Computed values

With PBEsol, we obtain for B3AlP2As2(010) surface in Cm, no. 8 (film thickness 5.1 Å) a mean nearest-neighbour distance of 2.018 Å, a vertical distance between the film's topmost and bottommost nuclei of 4.246 Å and a closest atom–atom distance of 1.869 Å.
With PBEsol, we obtain for WMo in Cmmm, no. 65 an atomic volume of 15.5 A^3/atom.
With TPSS, we obtain for neutral antisite Zr on the vanadium sublattice (Zr_V) in ZrTiVN3 in P3m1, no. 156 (24-atom cell, chemical potentials of the pure elements) (remark: doubtful: it includes the strain energy of another functional's geometry) a formation enthalpy of -1.30 eV.
Calculations on AgCu4Al5(010) surface in Cm, no. 8 (film thickness 4.1 Å) with PBEsol+D3(BJ) (remark: doubtful) yield a D(E) averaged from about 0.2 eV below to about 0.2 eV above EF of 0.389 states/eV per atom.
With PBE, we obtain for Sn replacing In (SnIn) in In2MnFeO6 in P-6m2, no. 187 (12.5% Sn doping) (remark: not the ground state) a cell parameter a of 3.385 Å, a cell length c of 12.22 Å, a mean distance between the dopant and its 6 nearest neighbours of 2.130 Å and a relative change in mean atomic volume of 0.137 %.
Calculations on neutral antisite Th on the Pd sublattice (ThPd) in ThPd4Al8 in C2/m, no. 12 (26-atom cell, chemical potentials of the pure elements) with PET-MAD-S 1.6 (machine-learned potential) yield a formation enthalpy of 4.24 eV.
Calculations on SnPb2Si in P3m1, no. 156 with WC yield an atomic volume of 34.3 A^3/atom.
Calculations on Mo2SSe2Te in P3m1 with rev-vdW-DF2 yield a cell parameter a of 3.323 Å and a cell length c of 13.12 Å.
Calculations on a (110) film of Na2Se (about 10 Å thick, with Ag for the outermost Na) with PBEsol yield an IP of 5.56 eV.
With PBE, we obtain for neutral antisite Al on the In sublattice (AlIn) (site 3 of 5) in In5AlP2As4 in Pm, no. 6 (24-atom cell, chemical potentials of the pure elements) (remark: doubtful) a formation enthalpy of -0.52 eV.
With PBEsol, we obtain for BaSn in Cmcm an enthalpy of formation of -0.74 eV/atom.
With LDA, we obtain for a sheet of SnF4 in I4/mmm (1 layer) an E_vac − E_CBM of 6.76 eV.
Experiment gives undoped GaP0.2As0.8 (alloy, F-43m) a band gap of 1.65 eV (300 K, direct, electroreflectance). Calculations on a neutral As monovacancy (VAs) (site 4 of 4) in Ga5PAs4 in Cm, no. 8 (30-atom supercell) with HSE06 (remark: doubtful: the step to a band edge, which was taken from another method's bands, may not hold here) yield a computed largest gap near EF of 0.362 eV and a computed E_LUMO − E_HOMO of 0.000 eV.
With PBEsol, we obtain for Ca4AsSbO in I4mm a cell parameter a of 4.556 Å, a cell length c of 15.97 Å, a mass per unit volume of 3.738 g/cm³, a mean nearest-neighbour distance of 2.600 Å and a closest atom–atom distance of 2.286 Å.
With mBJ, we obtain for BaPbSr2Sn4O12 in I4/mmm, no. 139 an effective mass of electrons of 0.26 mₑ.
With LDA, we obtain for the (11-20) surface of Hg2SSe in P3m1 (8.5 Å film) an IP of 5.78 eV.
Calculations on the (11-20) surface of wurtzite MgO in P63mc (9.9 Å film) with PBEsol yield a mean nearest-neighbour distance of 1.939 Å, a vertical distance between the film's topmost and bottommost nuclei of 8.218 Å and a closest atom–atom distance of 1.903 Å.
Calculations on Pb replacing Ba (PbBa) in BaCaTi2O6 in Amm2, no. 38 (1 out of 4) with r2SCAN yield a cell parameter a of 7.790 Å, a length of lattice vector b of 5.567 Å, a cell length c of 5.627 Å, a mean distance between the dopant and its 12 nearest neighbours of 2.836 Å and a relative change in mean atomic volume of -0.452 %.
With PBEsol, we obtain for CuAl2-type diiron boride(101) surface (film thickness 8.0 Å) a magnetic moment per atom of 1.27 Bohr magnetons per atom.
Experiment gives bulk BiSbSe2Te (tetradymite solid solution, R-3m) a band gap of 0.3 eV (77 K, scanning tunneling spectroscopy). Calculations on a free-standing 2D crystal of BiSbSe2Te in R3m, no. 160 (1-layer slab) with HSE06 yield a computed direct band gap of 1.718 eV.
With PBEsol, we obtain for Hg2ZnSTe2 in Imm2, no. 44 a cell parameter a of 4.316 Å, a length of lattice vector b of 4.385 Å and a cell length c of 18.40 Å.
With HSE06, we obtain for CdZnTe2(11-20) surface in P3m1, no. 156 (film thickness 6.6 Å) an IP of 5.95 eV.
Calculations on Nb3AlC2 in P63/mmc, no. 194 with optB88-vdW yield a D(E) averaged from about 0.4 eV below to about 0.4 eV above EF of 0.295 states/eV per atom.
Calculations on the (100) surface of D023 ZrAl3 in I4/mmm (6.0 Å film) with PBE yield a mean nearest-neighbour distance of 2.842 Å, a vertical distance between the film's topmost and bottommost nuclei of 4.223 Å and a closest atom–atom distance of 2.811 Å.